DFT results

HSE06 hybrid DFT predicts that Nb4GeSe8 (space group F-43m) has a calculated band gap of 0.00 eV. HSE06 hybrid DFT predicts that Pd2Co3Fe5 (space group P4/mmm) has a calculated band gap of 0.00 eV. vdW-DF3-opt2 gives the (110) surface of Y5PtAu4 (space group P4/mmm) (5.0 Å film) a calculated band gap of 0.00 eV. DFT (PBEsol) gives PbAu2Y2 (space group P42/mnm) a calculated band gap of 0.00 eV. r2SCAN meta-GGA gives a (010)-oriented film of ZnBeS2 (~12 Å thick ({10-10} of the parent hexagonal lattice), outermost S replaced by Se) a calculated band gap of 3.11 eV. PBEsol+DMFT gives the (11-20) surface of NiBa2P (space group R3m) (4.1-Å-thick slab) a calculated band gap of 0.00 eV. DFT (PBEsol) gives the (100) surface of InAuSr (space group Pnma) (3.8-Å-thick slab) a calculated band gap of 0.00 eV. rVV10 gives a (001)-oriented film of Sn2RhCa (thickness t ≈ 15 Å) a calculated band gap of 0.00 eV. HSEsol gives the (11-20) surface of SnSrS3 (space group R-3) (10.2-Å-thick slab) a calculated band gap of 1.90 eV. HSE06 hybrid DFT gives the (010) surface of Y6Sb5Se (space group C2/m) (6.4-Å-thick slab) a calculated band gap of 0.00 eV. HSE12s predicts that the (100) surface of Rb2CrCl4 (space group I4/mmm) (7.4 Å film) has a calculated band gap of 3.15 eV. HSE06 hybrid DFT gives the (110) surface of Ni2Zr3Si4 (space group C2/m) (10.8-Å-thick slab) a calculated band gap of 0.00 eV. DFT-LDA gives the (010) surface of TiGa2F8 (space group C2/m) (6.9 Å film) a calculated band gap of 3.29 eV. HSE12s predicts that the (101) surface of Pb3Au (space group I-42m) (8.0-Å-thick slab) has a calculated band gap of 0.00 eV. As measured, bulk Pb3Au (I-42m) has a band gap of 0 eV (a metal, no gap). r2SCAN meta-GGA gives Ca2ZnNBi (space group P21/m) a calculated band gap of 0.26 eV. HSE12s predicts that the (001) surface of NiTi (space group P21/m) (4.6 Å film) has a calculated band gap of 0.00 eV. Experimentally, bulk NiTi (martensite, P21/m) has a band gap of 0 eV (metallic, no gap). DFT (PBEsol) predicts that YPd2Cu (space group Fmmm) has a calculated band gap of 0.00 eV. HSEsol gives SnMg3SrN4 (space group Cm) a calculated band gap of 1.98 eV. HISS gives a (100)-oriented film of IrCaP (~8 Å thick, indexed on the ordered crystal's axes, outermost Ca replaced by Ba) a calculated band gap of 0.00 eV. HISS predicts that the (100) surface of CdK2GeSe4 (space group I-4) (7.5-Å-thick slab) has a calculated band gap of 2.74 eV. HISS gives Zr3Ta3Si2Ge (space group P-62m) a calculated band gap of 0.00 eV. OFR2 gives AlBiS2 (space group P-1) a calculated band gap of 0.00 eV. PBEsol+DMFT predicts that the (110) surface of Ni4Pd (space group I4/m) (12.0-Å-thick slab) has a calculated band gap of 0.00 eV. HSE06 hybrid DFT gives the (010) surface of VS (space group Pnma) (9.5-Å-thick slab) a calculated band gap of 0.00 eV. HSE06 hybrid DFT predicts that the (100) surface of WPt2Ni (space group I4/mmm) (9.5 Å film) has a calculated band gap of 0.00 eV. HSE06 hybrid DFT predicts that InZnCsP2 (space group C2/m) has a calculated band gap of 1.59 eV. HSE06 hybrid DFT gives a (110)-oriented film of Au4PdCa5 (ca. 8 Å thick, outermost gold exchanged for lithium) a calculated band gap of 0.00 eV. AM05 predicts that KInSbH (space group R3m) has a calculated band gap of 0.84 eV. HSE06 hybrid DFT gives the (101) surface of La2BaO2 (space group I4/mmm) (8.1-Å-thick slab) a calculated band gap of 0.00 eV. HSE03 predicts that a (001)-oriented film of Cu8AuNi2 (approximately 11 Å thick, indexed in the unit cell of the ordered structure) has a calculated band gap of 0.00 eV. DFT (PBEsol) predicts that CuAuK4As2 (space group C2/m) has a calculated band gap of 1.02 eV. r2SCAN+rVV10 gives the (100) surface of Ta6CrRu (space group I4/mmm) (6.7 Å film) a calculated band gap of 0.00 eV.